First-principles data

* orthorhombic TiW2MoSi8 (Cmmm, No. 65): PET-OMat-S (machine-learned potential) volume 13.7 Å³/atom
* In2Ga3AlAs6 (P1): DFT (r2SCAN) volume 24.6 Å³/atom
* FeNiB (Ima2), +1.2% biaxial strain in the (001) plane: DFT (PBEsol) volume 8.7 Å³/atom
* argutite (germania): PET-OMat-S (machine-learned potential) volume 9.8 Å³/atom; vs experiment: volume 9.23 Å³/atom (diffraction)
* tetragonal Mg2PdAg (P4/mmm, No. 123), +3.6% biaxial strain in the (110) plane: DFT (r2SCAN) volume 17.6 Å³/atom
* orthorhombic Ga3P2As (Imm2, No. 44), +1.2% uniaxial strain along [001]: DFT (r2SCAN) volume 21.4 Å³/atom
* tetragonal SrFeNS2 (P4/mmm, No. 123): DFT (PBE) volume 17.1 Å³/atom
* rock-salt chromium nitride: PET-OMat-S (machine-learned potential) (remark: not the ground state) volume 8.8 Å³/atom; vs experiment: volume 8.92 Å³/atom (diffraction)
* rock-salt NaBr (Fm-3m): PET-OMAD-S (machine-learned potential) volume 26.1 Å³/atom; vs experiment: volume 26.65 Å³/atom (305 K, diffraction)
* wurtzite HgTe (P63mc): Stillinger-Weber (force field) volume 33.7 Å³/atom; vs experiment: HgTe (F-43m): volume 34.01 Å³/atom (diffraction)
* tetragonal IrIn3 (P42/mnm, No. 136): DFT (PBEsol) volume 22.3 Å³/atom
* tetragonal Sb2OSe2 (P4/nmm, No. 129): PBE+D4 volume 22.1 Å³/atom
* FeCoB2 (Pmc21), +1.6% uniaxial strain along [001]: DFT (PBE) volume 7.9 Å³/atom
* monoclinic scandium aluminate (C2/m, No. 12), -1.5% biaxial strain in the (001) plane: DFT (PBE) volume 10.5 Å³/atom; vs experiment: unstrained ScAlO3 (Pnma): volume 9.30 Å³/atom (293 K, diffraction)
* tetragonal NaAlSi (P4/nmm, No. 129), +1% biaxial strain in the (110) plane: DFT-LDA volume 20.1 Å³/atom; vs experiment: unstrained NaAlSi (P4/nmm): volume 21.03 Å³/atom (diffraction)
* copper: DFT-LDA volume 10.9 Å³/atom; vs experiment: volume 11.79 Å³/atom (293 K, diffraction)
* ZrTi3Si4 (Pm), +1.5% biaxial strain in the (001) plane: PET-OMat-S (machine-learned potential) volume 16.0 Å³/atom
* monoclinic CoPd3Ge2Si2 (Pm, No. 6): optB88-vdW volume 15.3 Å³/atom
* cubic Mg4SnSiO8 (F-43m, No. 216): DFT (r2SCAN) volume 10.4 Å³/atom
* Mg6CdZnO8 (P4/mmm), -1% uniaxial strain along [001]: SevenNet-l3i5 (machine-learned potential) volume 10.4 Å³/atom
* monoclinic Hf3CN2 (P2/m, No. 10), +1% biaxial strain in the (100) plane: PET-OMAD-S (machine-learned potential) volume 11.8 Å³/atom
* zinc-blende Sn0.5Ge0.5, at 4 GPa: PET-OMAD-S (machine-learned potential) volume 26.6 Å³/atom
* trigonal HfSSe (P3m1, No. 156), +2% uniaxial strain along [11-20]: rVV10 volume 24.5 Å³/atom
* rhombohedral YScGa2N4 (R-3m, No. 166): PET-MAD-S 1.6 (machine-learned potential) volume 11.1 Å³/atom